r2SCAN run on AgLaOSe [Cmme] finished: computed electronic band gap = 1.90 eV
r²SCAN+U run on Ba2CoMnO6 [P63mc] finished: volume = 12.6 Å³ per atom
r2SCAN run on SiTiY [P4/nmm] finished: mass per unit volume = 4.41 g/cm³, energy above the convex hull of competing phases = -35 meV per atom, E_coh = 5.23 eV atom⁻¹
r2SCAN run on Ca2SbF4 [R-3m] finished: formation enthalpy = -3.57 eV atom⁻¹
r²SCANh run on Na4SiS4 [P-421c] finished: magnetization M = 0.00 μB per atom
r2SCAN run on Hf2Ni9Zr [R-3m] finished: volume = 12.7 Å³ per atom
HSEsol run on Bi2Cl7Tl [P-1] finished: magnetization M = 0.00 μB per atom
r²SCAN+U run on ZnNiO2 [P4/mmm] finished: magnetization M = 0.00 μB per atom
PBE run on ClFeHO [Pmc21] finished: volume = 13.9 Å³ per atom
r2SCAN run on B16Lu3 [Amm2] finished: volume = 10.2 Å³ per atom
r2SCAN run on Ca12GaNi6 [Im-3] finished: volume = 26.5 Å³ per atom
r²SCAN+rVV10 run on CdPbSe2 [Pnma] finished: mass per unit volume = 7.31 g/cm³, energy above the convex hull of competing phases = 58 meV per atom, E_coh = 3.10 eV atom⁻¹
r2SCAN run on Ba2CsTl [Fm-3m] finished: magnetization M = 0.00 μB per atom
r²SCAN+D4 run on cinnabar-type mercury(II) selenide finished: mass per unit volume = 8.68 g/cm³, energy above the convex hull of competing phases = -157 meV per atom [measured: HgSe (F-43m): density = 8.25 g/cm³ (300 K)]
r2SCAN run on Cr23C6-type B6Fe23 finished: formation enthalpy = -0.12 eV atom⁻¹
HSE06 run on rubidium iodate (RbIO3) [R3m] finished: computed smallest direct band-gap energy E_g,dir = 4.26 eV, mass per unit volume = 4.48 g/cm³, energy above the convex hull of competing phases = -103 meV per atom [measured: band gap = 4.0 eV (powder), density = 4.471 g/cm³ (305 K)]